DFT results

Compound; Space group; System; Theory; Result; lab value
(112̄0)-oriented MgTlO₆I surface; P312, No. 149; slab thickness = 7.8 Å; DFT-r2SCAN; surface energy 1.3 J/m2; -
Y₂O₃; R3̄c, No. 167; -; DFT-r2SCAN; bulk modulus 148 GPa; Y2O3 (Ia-3): bulk modulus 149.5 GPa (single crystal, Brillouin scattering)
MgPt₆Al; P4/mmm, No. 123; neutral platinum vacancy (next to 4 Al and 8 Pt), 32-atom supercell, referenced to the pure elements; DFT-r2SCAN; formation energy 1.4 eV; -
TaNb₁₁; -; (001)-oriented film, thickness ~15 Å, Cr replacing the outermost Nb atoms; HSEsol; calculated band gap 0.0 eV; -
TaMnCoGa; F-43m; -; AM05; density of states within about 0.4 eV of the Fermi level 0.546 states/eV per atom; -
La₂CoCuO₆; R3̄, No. 148; neutral oxygen interstitial, 40-site supercell; DFT-HSE06; net spin moment of the cell 8 μB; -
CaZrIr2; P4/mmm; -; DFT-PBEsol; volume 18 Å³/atom; -
(0 0 1)-oriented RbCuTe₃ surface; C2/c, No. 15; slab thickness = 3.8 Å; DFT-PBEsol; surface energy 0.3 J/m2; -